DFT results

HSE06 gives TaNbO₅ [I4mm] a theoretical smallest direct gap of 2.649 eV. HSE06 gives PtPdSe₄ [P2₁/c] (under uniaxial strain of +3% in the [010] direction) a theoretical smallest direct gap of 1.453 eV. HSE06 gives ScYSi₂O₇ [C2] a theoretical smallest direct gap of 6.684 eV. Measurements on unstrained PbHfO3 (perovskite, Pbam) find a band gap of 3.4 eV (optical measurement). LDA predicts that PbHfO₃ (lead hafnate) [P4mm] (constrained to the PbTiO₃ lattice) (remark: doubtful: it relaxed to a cell whose proportions differ from the given one's by over 8%) has a theoretical smallest direct gap of 2.605 eV. HSE06@PBE gives KH₂PO₃S [Cm] (+3% biaxial strain parallel to (100)) a theoretical smallest direct gap of 5.912 eV. HSE06@PBE gives Mo₂SeTe₃ [P3m1] a theoretical smallest direct gap of 1.446 eV. As measured, LiCl (Fm-3m) has a band gap of 9.4 eV. HSE06 predicts that rocksalt lithium chloride has a theoretical smallest direct gap of 7.639 eV. HSE06 gives Cd₂SSe [P3m1] a theoretical smallest direct gap of 1.461 eV. PW91 predicts that CsNaCl₂ [R3̄m] has a theoretical smallest direct gap of 4.626 eV. HSE06 gives SbS2 [C2/c] a theoretical smallest direct gap of 1.308 eV. PBE0@PBE predicts that Sn₂SiGeO₈ [Immm] (under biaxial strain of +3% in the (001) plane, other dimensions fixed) has a theoretical smallest direct gap of 2.717 eV. In experiments on CdSe (P63mc), the band gap is 1.74 eV (α, 298 K). r2SCAN predicts that wurtzite cadmium selenide has a theoretical smallest direct gap of 1.105 eV. PBE0 predicts that tetragonal lead titanate (under uniaxial strain of -2.25% in the [001] direction) has a theoretical smallest direct gap of 4.657 eV. In experiments on TiO2 (anatase, I41/amd), the smallest direct gap is 3.5 eV. HSEsol predicts that cotunnite-type titanium dioxide has a theoretical smallest direct gap of 3.366 eV. PBE0 predicts that CuP₂SbSe₆ [P3̄1c] (under biaxial strain of +1.6% in the (112̄0) plane, other dimensions fixed) has a theoretical smallest direct gap of 2.318 eV. PBE gives Al₃InP₄ [Amm2] a theoretical smallest direct gap of 1.520 eV. Experiment gives SbI3 (R-3) a band gap of 2.2 eV. LDA predicts that rhombohedral antimony triiodide [R3̄] has a theoretical smallest direct gap of 1.916 eV. PW91 predicts that GaAlN2 [P4/mmm] has a theoretical smallest direct gap of 1.971 eV. PBE predicts that Sr₂AlNbO₆ (strontium aluminum niobate) [P4/mmm] (under uniaxial strain of +1.5% in the [100] direction, other dimensions fixed) has a theoretical smallest direct gap of 1.003 eV. In the lab, unstrained Ge2SSe (alloy, Pnma) shows a smallest direct gap of 1.38 eV (polarised absorption and photoreflectance). PW91 gives Ge₂SSe [P2₁/m] (+3.6% biaxial strain parallel to (001)) a theoretical smallest direct gap of 1.109 eV. LAK gives HfSiO₄ (hafnium silicate) [F4̄3m] a theoretical smallest direct gap of 4.886 eV. HSEsol predicts that ScInN₂ [R3̄m] (pressure: 2 GPa) has a theoretical smallest direct gap of 3.530 eV. HSE06@PBE predicts that Li₂TaNbO₆ [C2] (under uniaxial strain of +0.5% in the [010] direction) has a theoretical smallest direct gap of 5.885 eV. LDA predicts that BaSrZr₂O₆ [Imm2] has a theoretical smallest direct gap of 3.476 eV. r2SCAN predicts that In5AlAs6 [P-4m2] (at 6 GPa) has a theoretical smallest direct gap of 0.881 eV. PBE gives PNb₂VO₁₀ [Pm] a theoretical smallest direct gap of 1.160 eV. r2SCAN predicts that Cd₃ZnSe₃Te [P3m1] has a theoretical smallest direct gap of 1.001 eV. LDA gives Na₂TaNbO₆ [R3] (under uniaxial strain of -0.75% in the [0001] direction) a theoretical smallest direct gap of 2.615 eV. HSE06 predicts that PbSrTi₂O₆ [Amm2] (constrained to the BaSrTi₂O₆ lattice) has a theoretical smallest direct gap of 3.795 eV. HSE06@PBE predicts that Ga₂Al₄PAs₅ [Cm] has a theoretical smallest direct gap of 1.822 eV. PBE gives a sheet of P₂Se₃ (diphosphorus triselenide) (uniaxial ΔL/L0 = +2% along the in-plane direction orthogonal to a shortest lattice vector) a theoretical smallest direct gap of 1.956 eV. PBE+D3 gives InGaTe₂ [P6̄m2] (remark: doubtful: the gap is so narrow that the bands may be crossed or inverted) a theoretical smallest direct gap of 0.133 eV.